VPtS2Se2, sheet, on the lattice of VSnS2Se2 | LDA | density of states within about 0.2 eV of the Fermi level 0.385 states/eV per atom | spin polarisation near the Fermi level 81.48 % | largest spin moment on one atom 1.095 μB
3R-molybdenum(IV) selenide, -1% biaxial strain in the (0001) plane | LDA | volume 19.1 Å³/atom
ordered W0.25Mo0.75N (#187) | WC | density of states within about 0.2 eV of the Fermi level 0.371 states/eV per atom
sodium hexafluorogallate (Na3GaF6) (#225), on the lattice of Na3InF6 | r²SCAN | mean electron effective mass 0.57 m_e
NaSb2 (#227), on the lattice of NaBi2 | PBEsol+D3(BJ) | bulk modulus 26 GPa
SnPb5C4Ge2 (#156) | PET-MAD-S 1.6 (machine-learned potential) (remark: without LO-TO splitting) | highest zone-center phonon frequency 591 cm-1
WMo3O8 (R-3) | PBEsol | volume 10.3 Å³/atom
Cu3NbSe3S (R3m), +2% biaxial strain in the (11-20) plane, other dimensions held | PBE | theoretical band gap 1.39 eV
In2GaSb3 (#44) | vdW-DF-cx (remark: without LO-TO splitting) | highest zone-center phonon frequency 209 cm-1
ScNbB2 (#26) | PBE | density of states within about 0.4 eV of the Fermi level 0.531 states/eV per atom
rock salt lanthanum monotelluride, +1.5% biaxial strain in the (110) plane | PET-OMat-S (machine-learned potential) | energy relative to the unstrained cell 3.571 meV/atom | mean in-plane stress, positive in tension 1.098 GPa
hcp cobalt metal, +2% uniaxial strain along [0001], other dimensions held | LDA | net magnetic moment 1.54 μB/atom; vs expt.: unstrained Co (P63/mmc): saturation moment per atom 1.71 μB
CoMnO3 (#148), +1.5% uniaxial strain along [0001] | PBEsol | volume 9.2 Å³/atom
Co5Pd (#164), -2.4% uniaxial strain along [1-100] | PBEsol | volume 11.1 Å³/atom
MnFePtNi (Pmmm), +2.4% uniaxial strain along [100] | PBE | net magnetic moment 1.76 μB/atom
GeBi2Sb2Te7 (#164) | r²SCAN | theoretical band gap 0.36 eV
ZrSnCl8 (#3) | LDA | mean electron effective mass 2.04 m_e
rock salt calcium monotelluride (#225), +1% uniaxial strain along [001] | PBEsol | density 4.422 g/cm³ | mean distance to the nearest neighbour 3.146 Å | shortest distance from Ca to its first shell of neighbours 3.146 Å | longest distance from Ca to its first shell of neighbours 3.181 Å | mean transverse strain -0.128 %; vs expt.: unstrained CaTe (B1, Fm-3m): density 4.33 g/cm³
GeBi3SbS7 (#156) | LDA | theoretical band gap 0.43 eV
KInSe2 (#122), +2% biaxial strain in the (001) plane | PET-OMat-S (machine-learned potential) | energy relative to the unstrained cell 2.797 meV/atom | mean in-plane stress, positive in tension 0.669 GPa
MoCrO5S (#6), -1.5% biaxial strain in the (001) plane, other dimensions held | HSEsol | theoretical smallest direct gap 2.163 eV
4H-carborundum (#186), +2% uniaxial strain along [0001] | r²SCAN | lowest optical phonon at the zone centre (negative if imaginary) 199.4 cm⁻¹ | mean electronic relative permittivity 6.681 | long-wavelength refractive index (mean over directions) 2.585 | birefringence (extraordinary less ordinary index) 0.082; vs expt.: SiC (4-layer polytype, P63mc): size of the birefringence 0.0543 (doped, at 584 nm, interference fringes in a prism); unstrained SiC (4H, P63mc): electronic permittivity 6.78 (along c), refractive index 2.7 (298 K)
Pb3Ge2Te5 (#166), -1% biaxial strain in the (10-10) plane | PBEsol | volume 29.8 Å³/atom
ordered CdS0.6Se0.4 (#160), +2% biaxial strain in the (0001) plane, other dimensions held | Stillinger-Weber (force field) (remark: without LO-TO splitting) | highest zone-center phonon frequency 358 cm-1
WSiC2 (#156) | PBEsol | volume 11.5 Å³/atom
Hf2ZrNb2N5 (R3m), +3.6% uniaxial strain along [11-20] | PBEsol | density of states within about 0.2 eV of the Fermi level 0.340 states/eV per atom | energy relative to the unstrained cell 14.34 meV/atom | uniaxial stress, positive in tension 11.51 GPa
In4Al3P3As4 (#160), +0.5% biaxial strain in the (0001) plane | PBE | theoretical band gap 0.25 eV
Li3V3S5Se (#8), +1.5% biaxial strain in the (001) plane, other dimensions held | PBE | density of states within about 0.4 eV of the Fermi level 0.515 states/eV per atom
ZrSnSe4, sheet, on the lattice of TiSnSe4 | WC | density of states within about 0.2 eV of the Fermi level 0.187 states/eV per atom
ordered Si0.5Ge0.5 (#44), -1% biaxial strain in the (001) plane | PBE | lowest optical phonon at the zone centre (negative if imaginary) 54.24 cm⁻¹
TaV2N3 (#187) | PBE (remark: doubtful) | density of states within about 0.2 eV of the Fermi level 0.126 states/eV per atom
ordered Ga0.8Al0.2N (#119), -1.5% biaxial strain in the (100) plane | PBEsol | mean electron effective mass 0.19 m_e